{"compound": "In4TeSe2S", "space_group": "Cm", "system": "-3% biaxial strain in the (100) plane", "method": "HSE06+D3(BJ)", "remark": "without LO-TO splitting", "highest Γ-point phonon frequency [1/cm]": 299}
{"compound": "NiAl4Ga", "space_group": "P4/mmm", "method": "PBEsol", "formation enthalpy [eV/atom]": -0.26}
{"compound": "ZnCdSb4", "space_group": "Pc", "method": "LDA", "CBM effective mass [m₀]": 0.10}
{"compound": "Sc6Sn2C", "space_group": "Fm-3m", "method": "PBEsol", "ρ(300 K) [μΩ cm]": 45.0}
{"compound": "HfAg5", "space_group": "P4/mmm", "system": "+1% biaxial strain in the (001) plane", "method": "optB88-vdW", "average DOS within approximately ±0.2 eV of the Fermi level [states/eV per atom]": 0.572, "avg. in-plane stress (+ = tension) [GPa]": 0.775}
{"compound": "MgZn2S2Se", "space_group": "P3m1", "system": "on the lattice of CdZn2S2Se", "method": "r2SCAN", "calculated minimum direct energy gap [eV]": 2.109}
{"compound": "TaPd", "space_group": "P4/nmm", "system": "+0.8% uniaxial strain along [100]", "method": "HSE06", "calculated band gap [eV]": 0.00}
{"compound": "Cs2SrCdCl6", "space_group": "Fm-3m", "method": "PBEsol+D3", "VRH shear modulus G [GPa]": 14.99, "Young's modulus (Voigt–Reuss–Hill average) [GPa]": 39.06, "elastic modulus C11 [GPa]": 66.92, "elastic modulus C12 [GPa]": 16.13, "elastic modulus C44 [GPa]": 10.38}
{"compound": "W3Mo5", "space_group": "Im-3m", "method": "PBEsol", "λ": 0.368, "mean free path le of conduction electrons at room temperature [nm]": 13.56}
{"compound": "IrSnTe4", "space_group": "C2/m", "system": "+4.5% uniaxial strain along [001]", "method": "r2SCAN", "unit-cell edge length a [Å]": 13.18, "cell length b [Å]": 4.048, "c lattice constant [Å]": 7.562, "theoretical density [g/cm³]": 7.831, "average nearest-neighbor distance ⟨dNN⟩ [Å]": 2.740, "shortest Sn–X distance (X in the first shell) [Å]": 2.993}
{"compound": "CaZrIr2", "space_group": "P4/mmm", "system": "-4.5% biaxial strain in the (001) plane", "method": "r2SCAN", "lattice strain Δd/d0 of the (001) planes [%]": 4.338}
{"compound": "LuInS2", "space_group": "P63/mmc", "method": "PBEsol", "remark": "without LO-TO splitting", "highest Γ-point phonon frequency [1/cm]": 282}
{"compound": "TiNiGe", "space_group": "Pnma", "system": "-1.5% biaxial strain in the (001) plane", "method": "r2SCAN", "unit-cell edge length a [Å]": 6.135, "cell length b [Å]": 3.669, "c lattice constant [Å]": 7.175, "theoretical density [g/cm³]": 7.371, "average nearest-neighbor distance ⟨dNN⟩ [Å]": 2.421, "shortest Ti–X distance (X in the first shell) [Å]": 2.576, "experiment": "TiNiGe (Pnma): a = 6.244, b = 3.747, c = 7.147 Å (powder, experimental cell quoted from ICSD 53862, on the paper's own axes); unstrained TiNiGe (NiTiSi type, Pnma): density 7.11 g/cm³ (293 K, X-ray density, X-ray diffraction)"}
{"compound": "corundum-type V2O3", "system": "+2.4% uniaxial strain along [0001], other dimensions held", "method": "SOGGA11", "net magnetization [μB per atom]": 0.47}
{"compound": "TiSiC2", "space_group": "R3m", "system": "+2% biaxial strain in the (0001) plane, other dimensions held", "method": "r2SCAN", "lowest zone-center optical phonon frequency (negative if imaginary) [1/cm]": 96.74, "average high-frequency dielectric constant": 11.91, "direction-averaged n(0)": 3.452}
{"compound": "Ga4In2PSb5", "space_group": "P3m1", "system": "+2.4% biaxial strain in the (11-20) plane", "method": "BEEF-vdW", "E_strained − E_unstrained [meV atom⁻¹]": 9.240, "avg. in-plane stress (+ = tension) [GPa]": 1.898}
{"compound": "Sn2AsI", "space_group": "R-3m", "method": "r2SCAN", "theoretical density [g/cm³]": 5.885, "average nearest-neighbor distance ⟨dNN⟩ [Å]": 3.037, "unit-cell edge length a [Å]": 4.321, "c lattice constant [Å]": 22.99, "average nearest-neighbor distance at the 3-coordinate Sn site [Å]": 2.911}
{"compound": "La4Ti3O12", "space_group": "R-3", "system": "+2.4% biaxial strain in the (11-20) plane, other dimensions held", "method": "r2SCAN", "lowest zone-center optical phonon frequency (negative if imaginary) [1/cm]": 57.70, "average high-frequency dielectric constant": 5.428, "direction-averaged n(0)": 2.330}
{"compound": "D022 TiAl3", "method": "PBEsol", "B0 [GPa]": 112, "experiment": "bulk modulus 105.6 GPa (tI8, polycrystal, average of single-crystal constants)"}
{"compound": "Hf3Zn2In", "space_group": "P4/mmm", "system": "+0.5% uniaxial strain along [001]", "method": "r2SCAN", "lowest zone-center optical phonon frequency (negative if imaginary) [1/cm]": 63.20}
{"compound": "MgHg6Se5Te2", "space_group": "R3m", "method": "r2SCAN", "volume [Å^3/atom]": 30.9}
{"compound": "gamma′-TiCo3", "system": "+1.5% biaxial strain in the (001) plane, other dimensions held", "method": "MACE-MPA-0 (machine-learned potential)", "lowest zone-center optical phonon frequency (negative if imaginary) [1/cm]": 145.3}
{"compound": "HfV2O", "space_group": "Cmmm", "method": "LAK", "formation enthalpy [eV/atom]": -1.19}
{"compound": "AsSeCl", "space_group": "P3m1", "system": "+3% biaxial strain in the (0001) plane, other dimensions held", "method": "revM11", "calculated minimum direct energy gap [eV]": 5.938}